{"compound": "Mg₄ZrScFe₂Rh₈", "space_group": "#139", "method": "r²SCAN", "magnetic moment [μB per atom]": 0.5}
{"compound": "RbSr₂BiO₅ (rubidium strontium bismuth oxide)", "space_group": "#71", "method": "r²SCAN", "conduction-band effective mass [mₑ]": 0.58}
{"compound": "intermetallic V₂CrFe₉", "space_group": "#123", "method": "r²SCAN", "remark": "doubtful", "DOS within ~0.4 eV of E_F [states/eV per atom]": 0.669, "spin polarisation near the Fermi level [%]": -80.63, "largest local spin magnetic moment μ_spin [μ_B]": 3.138}
{"compound": "BaAgBi", "space_group": "P63/mmc", "system": "+1.5% biaxial strain in the (11-20) plane", "method": "PBEsol", "elastic strain energy [meV/atom]": 2.855, "mean biaxial stress (tension positive) [GPa]": 1.043}
{"compound": "Sr₂Ta₂O₇ (strontium tantalum oxide)", "space_group": "#36", "system": "uniaxially strained by -0.75% along [010]", "method": "SevenNet-l3i5 (machine-learned potential)", "volume per atom [Å³/atom]": 14, "measured": "unstrained Sr2Ta2O7 (Cmc21): volume = 13.84 Å³/atom (diffraction)"}
{"compound": "In₆TeSe₂S₃", "space_group": "#156", "method": "HSE06+D3", "lattice constant a [angstrom]": 3.999, "unit-cell parameter c [angstrom]": 25.58, "mass per unit volume [g/cm^3]": 5.018, "mean nearest-neighbor separation [angstrom]": 2.614, "distance from indium to the closest atom in its first coordination shell [angstrom]": 2.547, "longest In bond length in the first coordination shell [angstrom]": 2.799}
{"compound": "SrPbLa2CoTe2O12", "space_group": "R3", "method": "MACE-MPA-0 (machine-learned potential)", "Hill shear modulus [GPa]": 41.10, "E_Hill [GPa]": 108.5, "elastic modulus C11 [GPa]": 179.8, "elastic modulus C12 [GPa]": 101.2, "elastic modulus C13 [GPa]": 56.88, "elastic modulus C33 [GPa]": 137.2}
{"compound": "ordered Hf₀.₅Ti₀.₅Te₂", "space_group": "#13", "method": "LDA", "DOS within ~0.4 eV of E_F [states/eV per atom]": 0.468}
{"compound": "C18H10Cl2O2S2", "space_group": "P-1", "system": "at 3 GPa", "method": "rVV10", "calculated band gap [eV]": 1.1, "measured": "C18H10Cl2O2S2 (P-1) at ambient pressure: optical gap = 2.08 eV (295 K, optical spectroscopy)"}
{"compound": "LaYMn₄Si₄ (lanthanum yttrium manganese silicide)", "space_group": "#65", "method": "r²SCAN+rVV10", "DOS within ~0.2 eV of E_F [states/eV per atom]": 0.569, "spin polarisation near the Fermi level [%]": -35.65, "largest local spin magnetic moment μ_spin [μ_B]": 2.454}
{"compound": "NaLaCu2I6", "space_group": "R-3", "method": "PBEsol", "calculated minimum vertical band gap [eV]": 2.278}
{"compound": "Sr₃HfTiMnO₉", "space_group": "#156", "method": "HSE06", "magnetic moment [μB per atom]": 0.2}
{"compound": "V2Pt2Se5Te3", "space_group": "P3m1", "system": "on the lattice of Ta2Pt2Se5Te3", "method": "r²SCAN+rVV10", "calculated band gap [eV]": 0.0}
{"compound": "ordered Sn₀.₅Ge₀.₅Se", "space_group": "#12", "system": "uniaxially strained by +2% along [0001]", "method": "TM", "volume per atom [Å³/atom]": 24}
{"compound": "CdAl₂O₄ (cadmium aluminum oxide)", "space_group": "#111", "method": "DD-r²SCANH", "calculated minimum vertical band gap [eV]": 5.696}
{"compound": "Rb₂AgRuF₆ (rubidium silver ruthenium fluoride)", "space_group": "#225", "system": "with the lattice vectors of Rb₂KRuF₆", "method": "HSE06", "magnetic moment [μB per atom]": 0.1}
{"compound": "IrAg7", "space_group": "Fm-3m", "method": "HSE06", "volume per atom [Å³/atom]": 17}
{"compound": "intermetallic TlNa₂Bi", "space_group": "#59", "method": "vdW-DF-cx", "K_0 [GPa]": 22}
{"compound": "CaBiF₆ (calcium bismuth fluoride)", "space_group": "#147", "method": "r²SCAN", "DOS within ~0.4 eV of E_F [states/eV per atom]": 0.852}
{"compound": "LaIr2Ga2", "space_group": "P4/nmm", "method": "HSE06", "formation energy from the elements [eV/atom]": -0.9}
{"compound": "Ag₃TlGa₂S₆ (silver thallium gallium sulfide)", "space_group": "#82", "method": "r²SCAN", "elastic modulus C13 [GPa]": 55.03, "elastic modulus C33 [GPa]": 72.90, "elastic modulus C44 [GPa]": 21.98, "Poisson's ratio (Hill)": 0.373, "polycrystalline longitudinal sound velocity [km s⁻¹]": 4.056, "polycrystalline shear wave velocity [km s⁻¹]": 1.827}
{"compound": "CrMn₂I₆ (chromium manganese iodide)", "space_group": "#12", "system": "+1% equibiaxial strain in (001), other strain components zero", "method": "PBEsol+DMFT", "calculated band gap [eV]": 1.2}
{"compound": "1T-PdSe₂", "space_group": "#164", "system": "uniaxially strained by -1% along [11̄00]", "method": "LDA", "reflectance at 589 nm [%]": 68.61, "refractive index at 589 nm": 2.790, "Im(ñ) at 589 nm": 4.603, "refractive index at 193 nm": 1.759, "Im(ñ) at 193 nm": 1.091}
{"compound": "COSe", "space_group": "#160", "system": "with the lattice vectors of COS", "method": "QSGW", "calculated band gap [eV]": 7.7}
{"compound": "α-NiS", "space_group": "P63/mmc", "system": "-2.25% biaxial strain in the (0001) plane", "method": "LDA", "remark": "doubtful", "mean magnitude of the group velocity on the Fermi surface [10⁵ m/s]": 3.517}
{"compound": "ordered Hf₀.₂₅Ti₀.₇₅O₂", "space_group": "#71", "method": "r²SCAN", "volume per atom [Å³/atom]": 11}
{"compound": "Nb2WMo4", "space_group": "Fmm2", "method": "r²SCAN", "DOS within ~0.2 eV of E_F [states/eV per atom]": 0.523}
{"compound": "intermetallic TiCo", "space_group": "#62", "method": "optB88-vdW", "DOS within ~0.2 eV of E_F [states/eV per atom]": 0.833}
{"compound": "WAlO₄ (tungsten aluminum oxide)", "space_group": "#12", "method": "r²SCAN", "absorption edge at α = 10 μm⁻¹ [eV]": 3.506, "refractive index at 589 nm": 2.575, "Im(ñ) at 589 nm": 0.024, "refractive index at 193 nm": 1.602}
{"compound": "intermetallic Zr₂Ag₅", "space_group": "#139", "method": "PBEsol", "mass per unit volume [g/cm^3]": 9.407, "mean nearest-neighbor separation [angstrom]": 2.883, "lattice constant a [angstrom]": 3.003, "average nearest-neighbor distance at the 12-coordinate Zr site [angstrom]": 3.048}
{"compound": "intermetallic ReRu₃", "space_group": "#194", "method": "MS1", "volume per atom [Å³/atom]": 14}
{"compound": "ordered Cd₀.₅Zn₀.₅Te", "space_group": "#115", "system": "uniaxially strained by +3% along [110]", "method": "Stillinger-Weber (force field)", "elastic strain energy [meV/atom]": 3.705, "applied uniaxial stress (σ > 0 for tension) [GPa]": 1.292}